First-principles data

Ni2PAsS2 (space group P2_1) (-1% biaxial strain parallel to (001)) was studied in PET-OMat-S (machine-learned potential), where its average volume per atom equals 14.6 Å³/atom. Within PBEsol, CuAu-ordered GaInSb2 (space group P-4m2) (+1.6% strain applied along the [100] axis) is found to have an average volume per atom of 31.8 Å³/atom. Within r2SCAN+D3(BJ), TiZr2SSe5 (space group Cm) is found to have an average volume per atom of 23.9 Å³/atom. Within EAM (force field), Al11Ta2Ti3 (space group P4mm) is found to have an average volume per atom of 16.9 Å³/atom. Ga2InScO6 (space group R3) was studied in PBE, where its average volume per atom equals 11.3 Å³/atom. As measured, unstrained LiCl (Fm-3m) has a volume of 17.00 Å³/atom (diffraction). rock-salt LiCl (space group Fm-3m) (+2% biaxial strain in the (001) plane) was studied in PBE, where its average volume per atom equals 17.6 Å³/atom. Within PBE, LuCu6Al6 (space group Immm) is found to have an average volume per atom of 14.6 Å³/atom. NaCu3Ru2S6 (space group C2/m) was studied in PET-OMat-S (machine-learned potential), where its average volume per atom equals 19.9 Å³/atom. Within PET-OMAD-S (machine-learned potential), NiPtTe2 (space group R3m) (-1.6% biaxial strain parallel to (0001)) is found to have an average volume per atom of 20.7 Å³/atom. As measured, GeZr3O8 (I-42m) has a volume of 10.91 Å³/atom (diffraction). GeZr3O8 (space group P-4m2) was studied in MACE-MPA-0 (machine-learned potential), where its average volume per atom equals 11.5 Å³/atom. SnMn6P4 (space group P-6m2) was studied in PBE, where its average volume per atom equals 12.5 Å³/atom. AlInSc2N4 (space group Pmmm) (external pressure of 15 GPa) was studied in LDA, where its average volume per atom equals 10.0 Å³/atom.